Calculated properties

Crystal; Space group; System; Functional; Result; measured
orthorhombic Ti3HfC2N2; #47; (001) biaxial strain, ε = -1%; r²SCAN; "a 3.068 angstrom; unit-cell parameter b 4.299 angstrom; lattice parameter c 6.247 angstrom; mass per unit volume 7.539 g/cm³; mean NN distance 2.143 angstrom; shortest bond length from C to its first coordination sphere 2.149 angstrom"; -
rhombohedral Al3In2P5; #160; -; GGA-PBEsol; "a 3.981 angstrom; lattice parameter c 48.85 angstrom; mass per unit volume 3.458 g/cm³; mean NN distance 2.408 angstrom; shortest bond length from P to its first coordination sphere 2.354 angstrom; maximum distance from P to its first-shell neighbors 2.546 angstrom"; -
orthorhombic bismuth(III) selenide; #62; uniaxially strained by -1.5% along [010]; r²SCAN; "a 12.43 angstrom; unit-cell parameter b 4.074 angstrom; lattice parameter c 11.68 angstrom; mass per unit volume 7.353 g/cm³; mean NN distance 2.766 angstrom; shortest bond length from Se to its first coordination sphere 2.716 angstrom"; "Bi2Se3 (Pnma): a = 11.83, b = 4.09, c = 11.62 Å (diffraction, on the paper's own axes); unstrained Bi2Se3 (R-3m): density 7.51 g/cm³ (298 K)"
triclinic C8H14O4; #1; (010) biaxial strain, ε = +1%; rVV10; "a 5.641 angstrom; unit-cell parameter b 6.101 angstrom; lattice parameter c 6.569 angstrom; mass per unit volume 1.366 g/cm³; mean NN distance 1.104 angstrom; shortest bond length from C to its first coordination sphere 1.098 angstrom"; -